DFT results

Crystal & Space group & Case & lab value & Theory & Remark & Result \\
\hline
tetragonal LuNi2Si2 & I4/mmm & +1% [100] uniaxial strain & - & SOGGA & - & near-Fermi-level density of states (DOS, window half-width ≈ 0.2 eV) 0.593 states/eV per atom; strain energy per atom 0.770 meV atom⁻¹; uniaxial normal stress (compression negative) 1.919 GPa \\
tetragonal In2GaP2As & I-4m2 & ε_biax = +1.5% in the (001) plane & - & r2SCAN meta-GGA & - & length of lattice vector a 4.166 Å; c 17.29 Å; theoretical density 4.827 g/cc; mean nearest-neighbour distance 2.505 Å; smallest first-neighbour distance of phosphorus 2.433 Å; maximum distance from P to its first-shell neighbors 2.560 Å \\
periclase (magnesia) & - & +2.25% [111] uniaxial strain, lateral dimensions fixed & unstrained MgO (Fm-3m): band gap 7.77 eV (reflectance) & optPBE-vdW & - & calculated smallest direct gap 4.458 eV \\
orthorhombic zinc metastannate & Amm2 & - & ZnSnO3 (phase not stated): band gap 3.5 eV (1e+20 carriers per cm³) & HSE06 hybrid DFT & - & calculated energy band gap 2.21 eV \\
trigonal ZrSnPt3Se10 & P3m1 & - & - & DFT-LDA & - & near-Fermi-level density of states (DOS, window half-width ≈ 0.4 eV) 0.217 states/eV per atom \\
monoclinic Y6P3TeS2 & C2/m & sheared by +2.25% between the [100] and [010] axes & - & HSE06 hybrid DFT & - & near-Fermi-level density of states (DOS, window half-width ≈ 0.4 eV) 0.288 states/eV per atom; strain energy per atom 2.188 meV atom⁻¹; tangential stress 1.344 GPa \\
rhombohedral HInSe2 & R3m & - & - & DFT (PBEsol) & - & harmonic mean of the directional hole effective masses 0.746 m0; c11 60.63 GPa; c12 30.68 GPa; c13 11.64 GPa; c33 49.49 GPa \\
wolframite-type scandium tantalate & - & +2% [100] uniaxial strain, lateral dimensions fixed & - & r2SCAN meta-GGA & - & mean nearest-neighbour distance 1.961 Å; smallest first-neighbour distance of scandium 2.097 Å; maximum distance from Sc to its first-shell neighbors 2.198 Å \\
hexagonal La2O3 & P-3m1 & - & - & r2SCAN meta-GGA & - & frequency of the lowest Γ-point optical mode (negative values denote imaginary frequencies) 102.3 1/cm; κ_l,avg (300 K) 4.120 W/(m·K); κ_ph(300 K) perpendicular to the c axis 4.215 W/(m·K); lattice contribution to the c-axis thermal conductivity at room temperature 3.929 W/(m·K); average lattice thermal conductivity of the isotopically pure crystal at room temperature 4.121 W/(m·K) \\
Nb4Rh4Bi3Sb & P-43m & - & - & r2SCAN meta-GGA & - & magnetization M 0.33 μ_B/atom \\
W2PtNi & Pmm2 & - & - & MS-B86bl & - & cell volume per atom 14.1 Å3/atom \\
tetragonal AgLi2PS4 & I-42m & sheared by +2.25% between the [100] and [001] axes & - & HSE06 hybrid DFT & - & calculated energy band gap 3.29 eV \\
cesium sodium iron chloride double perovskite & - & sheared by +2.25% between the [001] and [110] axes & unstrained Cs2NaFeCl6 (Fm-3m): ordered moment 3.4 μB (for Fe, 1.5 K, neutron powder diffraction) & DFT-LDA & - & largest single-site spin moment (m_max) 3.880 μB \\
orthorhombic Sr2Mg2PdPtSi4 & C222 & - & - & r2SCAN+SOC & - & near-Fermi-level density of states (DOS, window half-width ≈ 0.2 eV) 0.307 states/eV per atom \\
B2 NiMn & Pm-3m & +1.6% uniaxial strain along [110], other dimensions held & - & DFT-LDA & - & near-Fermi-level density of states (DOS, window half-width ≈ 0.2 eV) 0.788 states/eV per atom; ⟨v_F⟩ 3.275 10⁵ m/s; spin polarisation near the Fermi level -64.69 %; largest single-site spin moment (m_max) 3.373 μB; strain energy per atom 2.780 meV atom⁻¹; uniaxial normal stress (compression negative) 4.825 GPa \\
MnCoNiSn & F-43m & on the lattice of MnCoNiAl & - & WC & - & near-Fermi-level density of states (DOS, window half-width ≈ 0.2 eV) 0.863 states/eV per atom; ⟨v_F⟩ 3.238 10⁵ m/s; spin polarisation near the Fermi level -42.04 %; largest single-site spin moment (m_max) 2.973 μB \\
tetragonal Al4NAs2Sb & I-4 & - & - & evGW0@r2SCAN & - & calculated energy band gap 0.92 eV \\
rhombohedral In2Ga5P7 & R3m & - & - & HSE06 hybrid DFT & - & calculated smallest direct gap 1.756 eV; harmonic mean of the directional hole effective masses 0.319 m0 \\
tetragonal KAuSe2 & P4/mbm & ε_biax = -2% in the (100) plane & - & HSE06 hybrid DFT & - & frequency of the lowest Γ-point optical mode (negative values denote imaginary frequencies) 17.39 1/cm \\
Na4AuCl3 & Pm-3m & - & - & PET-MAD-S 1.6 (machine-learned potential) & without LO-TO splitting & highest Γ-point phonon frequency 199 1/cm \\
monoclinic Cu2Fe2Te3S & C2 & - & - & PET-OMat-S (machine-learned potential) & not the ground state; doubtful: the cells may differ in a second way, such as a distortion that only some of them made, so their differences needn't come from the stated change & frequency of the lowest Γ-point optical mode (negative values denote imaginary frequencies) 54.68 1/cm \\
L11 PtCu & R-3m & +1.5% biaxial strain in the (11-20) plane & - & r2SCAN meta-GGA & - & near-Fermi-level density of states (DOS, window half-width ≈ 0.2 eV) 0.399 states/eV per atom; ⟨v_F⟩ 8.004 10⁵ m/s; strain energy per atom 7.101 meV atom⁻¹; average in-plane stress (tensile positive) 5.419 GPa \\
rhombohedral Cd6BeS7 & R3m & - & - & DFT (PBEsol) & - & ΔH_f -0.64 eV per atom \\
tetragonal Sc2InAl2N5 & I4mm & - & - & HSEsol & - & calculated smallest direct gap 1.810 eV; harmonic mean of the directional hole effective masses 0.505 m0 \\
rhombohedral Cd7Se3Te4 & R3m & - & - & PET-MAD-S 1.6 (machine-learned potential) & - & ΔH_f -0.64 eV per atom \\
V2MnIr2Ru & I4mm & - & - & PET-OMat-S (machine-learned potential) & - & ΔH_f -0.25 eV per atom \\
trigonal MgZn2Se3 & P3m1 & - & MgZn2Se3 (alloy, P63mc): thermal conductivity 2.287 W/(m K) (295 K, photopyroelectric calorimetry) & PET-OMat-S (machine-learned potential) & - & frequency of the lowest Γ-point optical mode (negative values denote imaginary frequencies) 46.59 1/cm; κ_l,avg (300 K) 11.29 W/(m·K); κ_ph(300 K) perpendicular to the c axis 11.75 W/(m·K); lattice contribution to the c-axis thermal conductivity at room temperature 10.39 W/(m·K); average lattice thermal conductivity of the isotopically pure crystal at room temperature 11.85 W/(m·K) \\
SrVO2 & R-3m & on the lattice of CaVO2 & - & HSEsol & - & magnetization M 0.75 μ_B/atom \\
monoclinic Rb2PbCd2Se4 & C2/m & - & - & HSE06 hybrid DFT & - & frequency of the lowest Γ-point optical mode (negative values denote imaginary frequencies) 31.34 1/cm \\
double perovskite LiLa2RuO6 & - & - & - & PBEsol+DMFT & not the ground state & largest paramagnetic-state d-shell local moment at long times 2.312 μB; largest instantaneous d-shell moment m_inst 2.634 μB \\
orthorhombic WNi & Cmcm & - & - & HSE06 hybrid DFT & - & calculated energy band gap 0.00 eV \\
rhombohedral Hg5S3Se2 & R3m & - & - & Stillinger-Weber (force field) & - & c44 19.63 GPa; ν (Hill average) 0.341; longitudinal wave speed c_L in a polycrystal 3.370 km/s; transverse acoustic velocity v_T in polycrystalline form 1.657 km/s; Debye temperature derived from elastic moduli 186.3 K \\